Relaxed structures from a DFT study of Mn on W's site in WS2 (P63/mmc)

They can include metastable forms and reference structures, such as a clean host or a free molecule. Learned potentials proposed many of the starting structures, and made any amorphous part.

A periodic cell (MnS36W17, net moment 1 μB), relaxed in DD-RSH-CAM with forces of up to 0.24 eV/Å left:
54
Lattice="9.5115 0 0 4.7557 8.2372 0 0 0 12.4942" pbc="T T T"
S 1.616 0.867 1.573
S 4.755 0.888 1.557
S 7.914 0.894 1.592
S 3.144 3.635 1.586
S 6.339 3.647 1.582
S 9.493 3.701 1.57
S 4.75 6.39 1.582
S 7.93 6.401 1.563
S 11.08 6.405 1.56
W 3.184 1.784 3.125
W 6.3 1.802 3.124
Mn 9.461 1.767 3.121
W 4.737 4.548 3.124
W 7.92 4.592 3.125
W 11.069 4.59 3.124
W 6.363 7.285 3.124
W 9.506 7.309 3.124
W 12.645 7.279 3.124
S 1.616 0.866 4.675
S 4.756 0.887 4.692
S 7.915 0.894 4.655
S 3.144 3.635 4.662
S 6.339 3.646 4.666
S 9.493 3.701 4.68
S 4.751 6.389 4.666
S 7.931 6.401 4.686
S 11.08 6.404 4.688
S 3.17 1.817 7.823
S 6.34 1.817 7.823
S 9.511 1.818 7.822
S 4.755 4.563 7.822
S 7.926 4.563 7.822
S 11.096 4.562 7.822
S 6.34 7.308 7.822
S 9.51 7.308 7.824
S 12.682 7.309 7.822
W 1.589 0.906 9.372
W 4.76 0.907 9.372
W 7.932 0.907 9.372
W 3.174 3.652 9.372
W 6.345 3.653 9.371
W 9.516 3.652 9.372
W 4.76 6.397 9.372
W 7.93 6.397 9.372
W 11.101 6.397 9.371
S 3.169 1.817 10.921
S 6.341 1.817 10.921
S 9.512 1.817 10.921
S 4.755 4.563 10.921
S 7.925 4.562 10.921
S 11.096 4.563 10.921
S 6.34 7.308 10.921
S 9.511 7.307 10.92
S 12.681 7.309 10.921

A periodic cell (MnS36W17, charge -1, net moment 2 μB), relaxed in DD-RSH-CAM with forces of up to 0.19 eV/Å left:
54
Lattice="9.5115 0 0 4.7557 8.2372 0 0 0 12.4942" pbc="T T T"
S 1.66 0.866 1.538
S 7.869 0.883 1.546
S 4.764 0.91 1.562
S 3.157 3.657 1.584
S 6.352 3.66 1.585
S 9.508 3.744 1.552
S 4.756 6.417 1.582
S 7.939 6.412 1.562
S 11.094 6.42 1.562
W 3.194 1.798 3.119
W 6.316 1.807 3.121
Mn 9.529 1.848 3.121
W 4.75 4.572 3.12
W 7.935 4.612 3.125
W 11.079 4.615 3.122
W 6.375 7.311 3.115
W 9.514 7.325 3.12
W 12.649 7.311 3.12
S 1.651 0.874 4.689
S 4.763 0.909 4.677
S 7.87 0.882 4.695
S 3.158 3.655 4.656
S 6.349 3.659 4.659
S 9.506 3.756 4.703
S 4.759 6.419 4.655
S 7.935 6.419 4.679
S 11.094 6.421 4.679
S 3.17 1.83 7.816
S 6.341 1.83 7.816
S 9.511 1.83 7.815
S 4.755 4.576 7.816
S 7.925 4.576 7.816
S 11.096 4.576 7.816
S 6.34 7.322 7.817
S 9.511 7.322 7.817
S 12.682 7.323 7.816
W 1.589 0.919 9.367
W 4.76 0.92 9.367
W 7.931 0.919 9.367
W 3.174 3.664 9.367
W 6.345 3.664 9.367
W 9.515 3.665 9.367
W 4.759 6.411 9.367
W 7.929 6.41 9.367
W 11.102 6.41 9.367
S 3.17 1.83 10.919
S 6.341 1.83 10.919
S 9.511 1.83 10.919
S 4.755 4.575 10.918
S 7.926 4.575 10.917
S 11.096 4.576 10.918
S 6.34 7.322 10.918
S 9.511 7.321 10.917
S 12.681 7.322 10.918
